* TiCl2I2 (space group Cmmm): HSE06+D3 computed energy gap 1.51 eV
* TaAl2 (space group Pnma): TM (remark: doubtful: it includes the strain energy of another functional's geometry) enthalpy of formation -0.28 eV atom⁻¹
* Zn₂Ni₂Ge (space group P-3m1): GGA-PBEsol V/N 13.3 A^3/atom
* AlNi₂B₂ (space group Cmmm): PBEsol+DMFT computed energy gap 0.00 eV
* GaAu₂ (space group Pnma): r2SCAN meta-GGA (remark: doubtful: the cells may differ in a second way, such as a distortion that only some of them made, so their differences needn't come from the stated change) V/N 17.6 A^3/atom [measured: GaAu2 (Cmc21): volume = 16.81 Å³/atom (diffraction)]
* Pb₂Ba (space group P-3m1): HSE06 hybrid DFT enthalpy of formation -0.57 eV atom⁻¹
* BiIn₂CoLa (space group P4/mmm): HSEsol elastic modulus C33 127.2 GPa, elastic modulus C44 24.70 GPa, ν (Hill average) 0.329, longitudinal acoustic velocity (polycrystalline average) 3.613 km/s, transverse sound velocity vt of the polycrystalline aggregate 1.823 km/s, Debye temperature ΘD from the average sound velocity 209.2 K
* ordered In₀.₅Ga₀.₅P (space group P3m1), 2 + 2 superlattice: MACE-MPA-0+D3(BJ) (machine-learned potential) V/N 23.1 A^3/atom
* FePtNi2 (space group I-4m2): SevenNet-0 (machine-learned potential) shear modulus (VRH average) 34.65 GPa, E_Hill 97.00 GPa, elastic modulus C11 174.2 GPa, elastic modulus C12 142.5 GPa, elastic modulus C13 158.7 GPa, elastic modulus C33 208.2 GPa
* Bi₄Co₂YLa (space group P4mm), 1 + 1 superlattice: GGA-PBEsol enthalpy of formation -0.44 eV atom⁻¹
* W2IrPt5 (space group Amm2): GGA-PBEsol enthalpy of formation -0.24 eV atom⁻¹
* TaNbB4 (space group P6/mmm), 1 + 1 superlattice: r2SCAN meta-GGA bulk modulus B 306 GPa
* NbZrC (space group P3m1), 1 + 1 superlattice: GGA-PBEsol enthalpy of formation -0.57 eV atom⁻¹
* BaGa3Si (space group I4mm): r2SCAN+D3(BJ) electronic density of states near the Fermi level (within about 0.4 eV) 0.229 states/eV per atom
* ordered Hf₀.₅Ti₀.₅Ag (space group Pmm2), 3 + 3 superlattice: r2SCAN meta-GGA V/N 18.1 A^3/atom
* PdNbTa (space group P4/mbm), 1 + 1 superlattice: r2SCAN meta-GGA V/N 17.4 A^3/atom